{"compound": "Ta3NbC4", "space_group": "Pm-3m", "system": "+1.6% biaxial strain in the (001) plane", "method": "PBE+SOC", "density of states at the Fermi level [states/eV per atom]": 0.355}
{"compound": "AgCo", "space_group": "R-3m", "method": "LAK", "density of states at the Fermi level [states/eV per atom]": 0.470, "mean Fermi velocity [10⁵ m/s]": 5.968, "spin polarisation near the Fermi level [%]": -46.40, "largest spin moment on one atom [μB]": 2.095}
{"compound": "InCuPdCo", "space_group": "F-43m", "system": "at 4 GPa", "method": "PBE", "density of states at the Fermi level [states/eV per atom]": 1.628, "mean Fermi velocity [10⁵ m/s]": 1.705, "spin polarisation near the Fermi level [%]": -78.21, "largest spin moment on one atom [μB]": 1.480}
{"compound": "Mn2CaBaO6", "space_group": "P4/mmm", "method": "r²SCAN", "remark": "not the ground state", "density of states at the Fermi level [states/eV per atom]": 0.070, "spin polarisation near the Fermi level [%]": -12.93, "largest spin moment on one atom [μB]": 2.476}
{"compound": "ZrCaSi2", "space_group": "Amm2", "system": "on the lattice of SrZrSi2", "method": "PBEsol", "density of states at the Fermi level [states/eV per atom]": 0.467, "mean Fermi velocity [10⁵ m/s]": 4.372}
{"compound": "NiPdPt2Si4", "space_group": "Pm", "method": "LDA", "density of states at the Fermi level [states/eV per atom]": 0.265}
{"compound": "indium metal", "space_group": "Pm-3m", "method": "PBEsol", "density of states at the Fermi level [states/eV per atom]": 0.542, "elastic constant C11 [GPa]": 90.24, "elastic constant C12 [GPa]": 16.72, "elastic constant C44 [GPa]": -5.54}
{"compound": "rock-salt TiC", "space_group": "Fm-3m", "method": "LDA", "density of states at the Fermi level [states/eV per atom]": 0.151, "mean Fermi velocity [10⁵ m/s]": 5.472}
{"compound": "rock-salt TiN", "space_group": "Fm-3m", "system": "at 3 GPa", "method": "PBE", "density of states at the Fermi level [states/eV per atom]": 0.425, "mean Fermi velocity [10⁵ m/s]": 7.090}
{"compound": "Zn2SbI", "space_group": "P-6m2", "system": "on the lattice of Zn2AsI", "method": "revPBE", "density of states at the Fermi level [states/eV per atom]": 0.321, "mean Fermi velocity [10⁵ m/s]": 7.042}
{"compound": "gamma′-Fe4C", "system": "+3% biaxial strain in the (001) plane", "method": "r²SCAN", "density of states at the Fermi level [states/eV per atom]": 0.403, "spin polarisation near the Fermi level [%]": -40.91, "largest spin moment on one atom [μB]": 3.143}
{"compound": "Mn6IrPt", "space_group": "P-6m2", "method": "PBE", "density of states at the Fermi level [states/eV per atom]": 0.781, "shear modulus (Hill average) [GPa]": 156.8, "Young's modulus (Hill average) [GPa]": 396.4, "elastic constant C11 [GPa]": 468.5, "elastic constant C12 [GPa]": 193.4, "elastic constant C13 [GPa]": 157.7}
{"compound": "indium(II) sulfide", "space_group": "P6_3/mmc", "system": "started as wurtzite", "method": "LDA (VWN)", "density of states at the Fermi level [states/eV per atom]": 0.550, "mean Fermi velocity [10⁵ m/s]": 5.399}
{"compound": "VNiAg", "space_group": "Imm2", "method": "PBEsol", "density of states at the Fermi level [states/eV per atom]": 0.744, "mean Fermi velocity [10⁵ m/s]": 3.085}
{"compound": "SnHfS2Se2", "space_group": "P2/m", "system": "+1% biaxial strain in the (100) plane", "method": "PBE+D3(BJ)", "density of states at the Fermi level [states/eV per atom]": 0.140, "energy relative to the unstrained cell [meV/atom]": 1.851, "mean in-plane stress, positive in tension [GPa]": 1.203}
{"compound": "rock-salt vanadium(III) nitride", "space_group": "Fm-3m", "method": "PBE", "density of states at the Fermi level [states/eV per atom]": 0.933, "mean Fermi velocity [10⁵ m/s]": 4.204, "shear modulus (Hill average) [GPa]": 158.0, "Young's modulus (Hill average) [GPa]": 406.2, "elastic constant C11 [GPa]": 617.1, "elastic constant C12 [GPa]": 164.9, "observed": "shear modulus 159 GPa (isotropic average), Young's modulus 380 GPa (cubic, 298 K); VN (Fm-3m): C11 533 GPa (film, line-focus acoustic microscopy); VN (cubic, Fm-3m): C12 121 GPa (epitaxial single-crystal film on MgO(001), 1.2 um thick, SAW velocity directional variation)"}